Computed values

compound, symmetry, case, method, remark, result, lab value
C6H8N2O2, No. 14, at 1.5 GPa, r2SCAN+D3(BJ), -, wavenumber of the lowest-lying optical phonon at the Brillouin zone centre (negative if imaginary) 63.55 1/cm, -
Ge3Bi2Te6, R-3m, +5.4% shear strain between [1-100] and [0001], vdW-DF3-opt2, -, CBM effective mass 0.12 mₑ, -
Ba2MnP2O8, No. 12, -1.6% biaxial strain in the (001) plane, GGA-PBEsol, -, largest on-site spin moment 4.155 μ_B; E_strain 3.974 meV/atom; mean in-plane normal stress in the tension-positive convention -2.533 GPa, -
NaScTe2, No. 194, -, SevenNet-0 (machine-learned potential), -, mean atomic volume 29.7 Å³ per atom, -
hexagonal delafossite YCuO2, -, -4.5% biaxial strain in the (0001) plane, PET-OMat-S (machine-learned potential), -, E_strain 41.60 meV/atom; mean in-plane normal stress in the tension-positive convention -10.10 GPa, -
Al3B4N7, No. 160, -0.5% uniaxial strain along [11-20], GGA-PBEsol, -, calculated direct band gap 3.772 eV, -
CaPbHgO2Cl2, No. 8, -, MACE-MPA-0 (machine-learned potential), without LO-TO splitting, highest-frequency Γ mode without LO–TO splitting 543 1/cm, -
PdAsSe, No. 198, -, GGA-PBEsol, -, mean atomic volume 18.7 Å³ per atom, volume 18.87 Å³/atom (diffraction)
LiLuCl4, No. 88, +2.4% biaxial strain in the (100) plane, r²SCAN, -, mean atomic volume 22.4 Å³ per atom, -
Ag2CaSiS4, No. 31, +1.5% biaxial strain in the (001) plane, r²SCAN, -, distance from S to its farthest first-shell neighbor 2.151 Å; strain perpendicular to the (001) plane -2.018 %, -
MnRu3Ga4, No. 123, on the lattice of MnFe3Ga4, PET-OMat-S (machine-learned potential), -, C44 137.4 GPa; Hill-averaged Poisson ratio 0.334; vL (polycrystal) 6.247 km s⁻¹; transverse acoustic velocity vT in polycrystalline form 3.117 km s⁻¹; Debye temperature (elastic) 449.5 K, -
FePtSi, No. 194, -, rev-vdW-DF2, -, mean atomic volume 13.3 Å³ per atom, -
RhGa2, No. 225, on the lattice of RhSn2, PET-OMat-S (machine-learned potential), -, vL (polycrystal) 2.848 km s⁻¹; transverse acoustic velocity vT in polycrystalline form 1.913 km s⁻¹; Debye temperature (elastic) 222.2 K, -
Ga7AlSe5S3, No. 156, -, BEEF-vdW, -, calculated band-gap energy 1.42 eV, -
RuCo2IrRh2Al6, No. 42, -, r²SCAN, -, formation energy per atom -0.89 eV atom⁻¹, -
In3Ga2P4As, No. 119, at 6 GPa, r²SCAN, -, CBM effective mass 0.13 mₑ, -
MgLaNi2Al2, No. 164, -, MACE-MPA-0 (machine-learned potential), -, bulk elastic modulus 68 GPa, -
V7Mo2, No. 12, +0.75% biaxial strain in the (100) plane, PET-MAD-S 1.6 (machine-learned potential), -, E_strain 1.183 meV/atom; mean in-plane normal stress in the tension-positive convention 1.833 GPa, -
SrAg2SeTe, No. 156, -3% biaxial strain in the (10-10) plane, HSE06, -, length of lattice vector c 7.263 Å; ρ_calc 6.422 g/cc; average nearest-neighbor distance 2.833 Å; shortest Te–neighbor distance in the first coordination shell 2.820 Å; distance from Te to its farthest first-shell neighbor 2.840 Å; strain perpendicular to the (10-10) plane 2.681 %, -
SnSi5, P3m1, -, PET-OMat-S (machine-learned potential), -, mean atomic volume 22.7 Å³ per atom, -
Al2GaP2As, No. 107, -, PBEsol+D3, -, "near-Fermi-level density of states (DOS, window half-width ≈ 0.2 eV) 0.435 states/eV per atom", -
LaGaAsBi, No. 20, at 0.5 GPa, GGA-PBEsol, -, "near-Fermi-level density of states (DOS, window half-width ≈ 0.2 eV) 0.091 states/eV per atom", -
L21 Ni2CuSn, -, -, LAK, -, mean atomic volume 13.7 Å³ per atom, volume 13.05 Å³/atom (diffraction)
A15 iron, No. 223, -, LDA, -, magnetization M 1.84 μ_B/atom, "Fe (bcc, Im-3m): saturation moment per atom 2.2 μB"